[revPBE+D3(BJ)] Sb2S3 [#12], arsenic-on-sulfur substitution (3-fold site), 1 of 18 replaced: computed max. energy gap near E_F = 0.972 eV, computed electronic gap between occupied and empty levels = 0.000 eV [experiment: undoped Sb2S3 (stibnite, orthorhombic, Pnma): band gap = 1.71 eV (powder, UV-vis reflectance)]
[DFT (PBEsol)] PdNiGeSi(100) [#31], thickness t = 3.4 Å: surface energy σ = 1.5 J/m2
[DFT (PBEsol)] Ag4PdCuSn2 [#6], gold-on-palladium substitution, 1 of 4 replaced: cell parameter a = 5.009 Å, b = 4.652 Å, lattice constant c = 5.879 Å, doped-site bond distance d_avg, averaged over the 12 nearest neighbours = 2.926 Å, change in average atomic volume = 0.830 %
[r2SCAN meta-GGA] GaB2As3 [P3m1], Zn substituting for B (site 1 of 4), 1 in 16: energy of substitution = -0.3 eV
[DFT (PBEsol)] orthorhombic PtSi [#62]: N(E) within ~0.4 eV of E_F = 0.243 states/eV per atom
[r²SCAN+rVV10] Cd2HgZn2S5 [R3m], (11-20) surface, 8.0 Å film (remark: doubtful: it includes the strain energy of another functional's geometry): surface energy σ = 0.5 J/m2
[SevenNet-0 (machine-learned potential)] Co3NiSi8 [#139], copper-on-nickel substitution, 1 of 4 replaced: energy of substitution = 1.3 eV
[DFT (PBE)] Mn2NiAg(110) [#123], thickness t = 8.1 Å: work function φ = 4.3 eV
[DFT-LDA] AgTlTe(010) [#62], thickness t = 9.9 Å (remark: doubtful: the cells may differ in a second way, such as a distortion that only some of them made, so their differences needn't come from the stated change): electron affinity (EA) = 3.9 eV
[r2SCAN meta-GGA] Sn3N4 [#141], cerium-on-tin substitution (6-fold site), 1 of 12 replaced: computed max. energy gap near E_F = 0.667 eV, computed electronic gap between occupied and empty levels = 0.667 eV [experiment: undoped Sn3N4 (Fd-3m): band gap = 1.6 eV (powder, soft X-ray absorption and emission spectroscopy)]
[DFT-LDA] Li6Cl4IBr [#65]: computed energy gap = 4.9 eV
[DFT (PBEsol)] cubic SrTiO3 [Pm-3m], Ta substituting for Ti, 1 in 7: cell parameter a = 3.917 Å, doped-site bond distance d_avg, averaged over the 6 nearest neighbours = 1.972 Å, change in average atomic volume = 1.616 %
[r2SCAN meta-GGA] ScRu3C [Pm-3m], Hf substituting for Sc, 25% Hf: N(E) within ~0.4 eV of E_F = 0.486 states/eV per atom
[DFT-LDA] Ge2SiN4 [#9], neutral vacancy on the nitrogen sublattice (site 4 of 4), supercell of 28 atoms: computed max. energy gap near E_F = 0.866 eV, computed electronic gap between occupied and empty levels = 0.000 eV
[optB88-vdW] NbWS4 [#187], antimony-on-sulfur substitution (next to 3 Nb), 25% Sb substitution: N(E) within ~0.4 eV of E_F = 0.255 states/eV per atom
[DFT-LDA] ordered Sn0.5Ge0.5Se [#26], sheet, layer count 1 (remark: doubtful): ionization energy = 4.6 eV
[LDA (VWN)] ScHf2ZrN [#63] (remark: doubtful: the average over energy may be far from the value at the Fermi level itself, and can even change the other way): N(E) within ~0.4 eV of E_F = 0.685 states/eV per atom
[DFT (PBE)] Heusler LuAu2In, gallium-on-indium substitution, 1 of 8 replaced: energy of substitution = 0.2 eV
[HSE06@PBE] Re3Se4Cl [P-1], sheet, 1 layer: computed minimum direct energy gap = 2.104 eV
[PBEsol+D3(BJ)] SnGe10Si [#6], neutral germanium self-interstitial, 24-atom host supercell, chemical potentials taken from the elemental phases (remark: doubtful: it includes the strain energy of another functional's geometry): energy of formation = 2.2 eV
[DFT (PBEsol)] Ru2CoNi [Pmmm], Fe substituting for Ru, 6.25% Fe: cell parameter a = 2.561 Å, b = 3.604 Å, lattice constant c = 5.114 Å, doped-site bond distance d_avg, averaged over the 12 nearest neighbours = 2.543 Å, change in average atomic volume = -0.611 %
[HSE06@PBE] Ga2AlAs2Sb [Pmn21], (100) surface, 4.1 Å film: electron affinity (EA) = 3.4 eV
[HSE06@PBE] HfO2(100) [#29], thickness t = 7.8 Å: electron affinity (EA) = 2.5 eV [experiment: HfO2 (phase not stated): electron affinity = 2.7 eV]
[DFT (PBE)] B19 Mg0.5Cd0.5(110), thickness t = 8.2 Å: surface energy σ = 0.5 J/m2